Computed values

Calculations on W2FeYO8 (#2) with r2SCAN+U yield a shear modulus of 52 GPa and a Young's modulus of 138 GPa.
With r2SCAN, we obtain for the (120) surface of Zn4BeS5 (I-4) a surface energy of 0.56 J/m².
With r2SCAN+U, we obtain for Mn4Cu3SrO12 (#204) a density of 6.01 g/cm³ and an energy above competing phases of 12 meV/atom.
Calculations on Sr2WO5 (P1) with G0W0@r2SCAN (with r2SCAN's spin-orbit coupling added) yield a calculated least direct gap by G0W0 with spin-orbit coupling of 5.01 eV and a calculated excess of the least direct gap over the band gap by G0W0 with spin-orbit coupling of 0.11 eV.
Calculations on alpha-GaGeTe with r2SCAN+rVV10 yield a magnetic moment of 0.00 μB per atom.
Calculations on half-Heusler PbPtZr with r2SCAN yield a largest longitudinal piezoelectric stress coefficient of 0.21 C/m², a largest longitudinal piezoelectric strain coefficient of 1.6 pC/N, a largest longitudinal piezoelectric voltage coefficient of 8.1 mV m/N, a largest piezoelectric shear coefficient of 2.8 pC/N, a hydrostatic piezoelectric coefficient of 0.0 pC/N and a largest coupling of a longitudinal thickness vibration of 0.1 %.
Calculations on MnBiO3 (#62) with r2SCAN yield a density of 8.73 g/cm³, an energy above competing phases of 47 meV/atom, a cohesive energy of 4.47 eV/atom and a states at Fermi level of 0.14 per eV per atom. Measurements on MnBiO3 (perovskite) find a density of 8.43 g/cm³ (from unit-cell volume).
Calculations on InPdTi6 (#200) with r2SCAN yield a magnetic moment of 0.00 μB per atom.
With r2SCAN, we obtain for MoWZr (#74) a density of 11.17 g/cm³, an energy above competing phases of 4 meV/atom, a cohesive energy of 6.56 eV/atom and a states at Fermi level of 0.46 per eV per atom.
With r2SCAN, we obtain for a (111) slab of fluorite-type Ga2Au a work function of 4.37 eV.
With r2SCAN, we obtain for a (311) slab of spinel Al2HgS4 a surface energy of 0.51 J/m².
With r2SCAN, we obtain for Ag6AlF12 (R-3) an energy to give off F2 of 3.31 eV per molecule and a mass that the first step gives off as F2 of 3.5 %.
With HSE06+MBD-FI (on r2SCAN+rVV10's structures), we obtain for stibnite Sb2S3 (#62) (scheme: MBD-FI, parts: chains) a binding energy of chains in HSE06+MBD-FI of 351 meV/Å.
Calculations on zinc-blende BiIn with the relaxation of a second structure type (r2SCAN+rVV10) yield a calculated change of the functional's gap to the rock-salt form of 0.00 eV and a change of volume to the rock-salt form of -20.5 %.
With r2SCAN+rVV10, we obtain for 1T-CrSe2 a volume of 20.3 Å³ per atom.
With LDA, we obtain for Ti6Ge5 (#72) a density of 6.52 g/cm³, an energy above competing phases of 12 meV/atom and a states at Fermi level of 0.89 per eV per atom.
Calculations on Zn5Ni6Y3 (#71) with r2SCAN yield a density of 7.24 g/cm³, an energy above competing phases of 29 meV/atom, a cohesive energy of 3.79 eV/atom and a states at Fermi level of 0.62 per eV per atom.
With r2SCAN with independent particles and HSE06's gap, we obtain for MgAl10O16 (R3m) (gap: HSE06, wavelength: 193, thickness: 500) a spread of the onset of absorption between polarisations of 0.15 eV, an absorption coefficient at 193 nm of 0.00 per μm, a limiting solar efficiency of a film 500 nm thick of 0.0 %, an electronic permittivity by independent particles of 2.82 and a Abbe number of 81.8.
Calculations on VAs2 (#12) with r2SCAN yield a density of 6.95 g/cm³, an energy above competing phases of 7 meV/atom, a cohesive energy of 3.90 eV/atom and a states at Fermi level of 0.13 per eV per atom.
With r2SCAN, we obtain for RuP3 (#2) a formation energy of -0.61 eV per atom.
Calculations on Ti3ON (#161) with r2SCAN yield a density of 5.19 g/cm³, an energy above competing phases of 51 meV/atom, a cohesive energy of 6.28 eV/atom and a states at Fermi level of 0.58 per eV per atom.
Calculations on a (110) slab of MoSi2-type PdTi2 with r2SCAN yield a work function of 4.08 eV.
With r2SCAN, we obtain for zinc-blende GaN (F-43m) a formation energy of -0.65 eV per atom. Measurements on GaN (P63mc) find a formation enthalpy of -100 kJ/mol.
With HSE06, we obtain for Li5AsSe4Cl2 (Amm2) a calculated least direct gap of 2.07 eV.